compound	space group	case	functional	remark	result	experimental value
triclinic MgPb$_{6}$S$_{7}$	P$\bar{1}$	-	HISS	-	calculated largest eigenvalue gap in the neighborhood of the Fermi level 1.417 eV; calculated HOMO-LUMO gap 1.417 eV	-
trigonal BeCdSeTe	P3m1	-	DFT (PBEsol)	doubtful	ε$_{s}$ 10	-
orthorhombic BHf$_{2}$N(100) surface	Cmcm	t$_{film}$ = 8.3 Å	DFT (r2SCAN)	-	vacuum work function 3.9 eV	-
tetragonal Nb$_{2}$Ta$_{3}$	I4/mmm	-	DFT (r2SCAN)	-	lattice constant a 3.310 Å; unit cell dimension c 16.46 Å	-
Cs5HF4	I4/m	(110) surface, 13.4 Å film	HSE12s	-	electron affinity 0.5 eV	-
monoclinic Al$_{8}$CaNi$_{4}$	C2/m	neutral $\mathrm{Ca_{Ni}}$, 26-atom simulation cell, with respect to the elemental phases	hybrid DFT (HSE06)	doubtful: it includes the strain energy of another functional's geometry	formation energy E$_{f}$ 5.0 eV	-
orthorhombic In$_{4}$STe$_{3}$	Fmm2	-	hybrid DFT (HSE06)	doubtful: the cell and its end members may not have kept one structure	formation energy referenced to the I4/mcm phases of InTe and InS 16.00 meV atom⁻¹	-
tetragonal MgSe$_{3}$Zn$_{2}$(100) surface	I$\bar{4}$m2	t$_{film}$ = 10.1 Å	DFT-LDA	-	electron affinity 4.2 eV	-
PtTe$_{2}$	-	$\mathrm{Sn_{Pt}}$ in a sheet, 1/12 substitution	hybrid DFT (HSE06)	-	calculated largest eigenvalue gap in the neighborhood of the Fermi level 1.087 eV; calculated HOMO-LUMO gap 1.087 eV	-
TaRh8	I4/mmm	(110) surface, 11.4 Å film	PET-OMat-S (machine-learned potential)	-	γ$_{surf}$ 2.2 J/m2	-
TeO3	R-3c	Pt substituting for Te, 1 in 8	sX-LDA	doubtful: the run may have ended in a false, metastable or unconverged electronic or spin state	calculated largest eigenvalue gap in the neighborhood of the Fermi level 2.133 eV; calculated HOMO-LUMO gap 0.000 eV; largest local magnetic moment (spin contribution) 0.437 μB	undoped TeO3 (R-3c): optical gap 3.1 eV (at an unstated temperature, by diffuse reflectance)
RuAl2	I4/mmm	Nb substituting for Al, 1 in 18	Hartree-Fock	-	calculated largest eigenvalue gap in the neighborhood of the Fermi level 4.624 eV; calculated HOMO-LUMO gap 4.624 eV	undoped RuAl2 (Fddd): band gap 0.3 eV (polycrystal, 95% dense, Arrhenius fit of resistivity above 500 K)
monoclinic B$_{2}$CrTa	Pm	-	PBEsol+DMFT	-	maximum long-time d-shell magnetic moment in the paramagnetic phase 0.259 μB; maximum equal-time d-shell moment 1.874 μB; QP mass enhancement 1.195	-
orthorhombic Cu$_{2}$SiTe$_{3}$(100) surface	Imm2	t$_{film}$ = 4.2 Å	DFT (r2SCAN)	-	electron affinity 3.9 eV	-
rhombohedral AsBa$_{4}$	R$\bar{3}$m	$\mathrm{Sr_{Ba}}$ (12-fold site), 1/28 substitution	DFT (PBEsol)	-	density of states N(E) averaged over approximately E$_{F}$ ± 0.4 eV 1.358 states/eV per atom	-
hexagonal NiSn$_{3}$(10$\bar{1}$0) surface	P6$_{3}$/m	t$_{film}$ = 12.2 Å	DFT-LDA	-	vacuum work function 4.5 eV	-
TiCuGeSi	P4/nmm	(100) surface, 3.6 Å film	DFT (r2SCAN)	-	γ$_{surf}$ 1.5 J/m2	-
Ba2UZnO6	Fm-3m	Os substituting for U, 1 in 4	DFT (PBEsol)	-	lattice constant a 8.280 Å; average bond length at the dopant site (6 nearest neighbors) 1.927 Å; volumetric strain based on volume per atom -2.385 %	-
rhombohedral Al$_{3}$CoCu	R3m	$\mathrm{Pb_{Al}}$ (next to 3 Co), 1/21 substitution	DFT (PBEsol)	-	average bond length at the dopant site (3 nearest neighbors) 2.510 Å; volumetric strain based on volume per atom 5.072 %	-
Pb5Se2Te3	R-3m	(11-20) surface, 8.9 Å film	hybrid DFT (HSE06)	-	calculated energy gap 1.5 eV	-
Ti5MoMn6	Immm	(001) surface, 18.7 Å film	PET-OMat-S (machine-learned potential)	-	γ$_{surf}$ 2.2 J/m2	-
orthorhombic AsNV$_{3}$(110) surface	Cmcm	t$_{film}$ = 11.7 Å	DFT (PBEsol)	doubtful: the cells may differ in a second way, such as a distortion that only some of them made, so their differences needn't come from the stated change	density of states N(E) averaged over approximately E$_{F}$ ± 0.2 eV 0.783 states/eV per atom	-
monoclinic BiGdS$_{3}$	Cm	-	MACE-MPA-0 (machine-learned potential)	-	volume 30 Å^3/atom	-
trigonal Mg$_{2}$Pd$_{3}$Sb(10$\bar{1}$0) surface	P$\bar{3}$m1	t$_{film}$ = 3.9 Å	DFT-LDA	doubtful: it includes the strain energy of another functional's geometry	γ$_{surf}$ 1.4 J/m2	-
TiRh3	P63/mmc	-	DFT (PBEsol)	-	density of states N(E) averaged over approximately E$_{F}$ ± 0.4 eV 0.872 states/eV per atom	-
tetragonal Cs$_{2}$GeI$_{4}$	I4/mmm	neutral $\mathrm{V_{I}}$ (next to 2 Ge), 35-site supercell	hybrid DFT (HSE06)	doubtful	M$_{tot}$ per cell 1 μB	-
tetragonal AgAl$_{2}$LiS$_{4}$	I$\bar{4}$	neutral $\mathrm{Al_{i}}$, 32-atom simulation cell, with respect to the elemental phases	DFT (PBEsol)	-	formation energy E$_{f}$ 3.4 eV	-
rhombohedral AlAs$_{4}$BGa$_{2}$(11$\bar{2}$0) surface	R3m	t$_{film}$ = 3.9 Å	DFT (r2SCAN)	-	electron affinity 3.7 eV	-
rhombohedral AuNi$_{3}$PtSc	R3m	-	hybrid DFT (HSE06)	-	calculated energy gap 0.0 eV	-
IrSn2	Fm-3m	(311) surface, 5.7 Å film	hybrid DFT (HSE06)	-	vacuum work function 4.6 eV	-
monoclinic Au$_{6}$RhZr$_{2}$(010) surface	C2/m	t$_{film}$ = 5.8 Å	SCAN+rVV10	-	calculated energy gap 0.0 eV	-
trigonal Br$_{6}$NaRb$_{2}$Rh	P$\bar{3}$m1	-	PET-MAD-S 1.6 (machine-learned potential)	without LO-TO splitting	highest optical phonon frequency at Γ 245 cm⁻¹	-